Calculated properties

At the PBEsol level, CoGe2 [No. 64] ((100)-plane biaxial strain: -1.5%) (remark: without LO-TO splitting) shows an ω_max(Γ) of 307 cm^-1.

At the PBEsol level, Nb3Ir [Pm-3n] (remark: without LO-TO splitting) shows an ω_max(Γ) of 295 cm^-1.

At the PBEsol level, LiBeP [No. 194] (remark: without LO-TO splitting) shows an ω_max(Γ) of 696 cm^-1.

According to MACE-MPA-0 (machine-learned potential), ScInW2O8 [P-3m1] (remark: without LO-TO splitting) has an ω_max(Γ) of 958 cm^-1.

According to HSE06, In2Al2SbAs3 [No. 115] (+1.5% [001] uniaxial strain, lateral dimensions fixed) (remark: without LO-TO splitting) has an ω_max(Γ) of 355 cm^-1.

At the PBEsol level, ZnO [No. 156] (remark: without LO-TO splitting) shows an ω_max(Γ) of 539 cm^-1. Experiment gives ZnO (P63mc) a highest zone-centre phonon of 552 cm⁻¹ (the silent B1 mode, at 10 K, by inelastic neutron scattering, on a single crystal).

At the PBEsol level, Rb2NaInF6 [No. 87] ((110) in-plane biaxial strain of +3.6%, no out-of-plane cell relaxation) (remark: without LO-TO splitting) shows an ω_max(Γ) of 470 cm^-1.

According to PBEsol, ZnGa4P4S [No. 160] ((11-20)-plane biaxial strain: +1%) (remark: without LO-TO splitting) has an ω_max(Γ) of 371 cm^-1.

According to r2SCAN, SnSi6C [No. 6] ((100)-plane biaxial strain: -1.5%) (remark: without LO-TO splitting) has an ω_max(Γ) of 745 cm^-1.

At the PET-OMAD-S+D3(BJ) (machine-learned potential) level, LiLaNI [No. 160] (remark: without LO-TO splitting) shows an ω_max(Γ) of 587 cm^-1.

At the MACE-MPA-0 (machine-learned potential) level, RuAsTe [No. 14] (+1.8% [100]/[010] shear strain) (remark: without LO-TO splitting) shows an ω_max(Γ) of 276 cm^-1.

At the SevenNet-0 (machine-learned potential) level, Ba2La2Ag2SeS5 [No. 8] (remark: without LO-TO splitting) shows an ω_max(Γ) of 269 cm^-1.

According to PBEsol, Nb2Ru2CN2 [No. 44] (remark: without LO-TO splitting) has an ω_max(Γ) of 660 cm^-1.

According to PBEsol, Hf3TiRh2 [No. 99] ((001)-plane biaxial strain: -1.5%) (remark: without LO-TO splitting) has an ω_max(Γ) of 271 cm^-1.

According to HSE06, LiZrBi [P4/nmm] (remark: without LO-TO splitting) has an ω_max(Γ) of 290 cm^-1.

At the Stillinger-Weber (force field) level, Cd4Se3Te [Cm] (remark: without LO-TO splitting) shows an ω_max(Γ) of 250 cm^-1.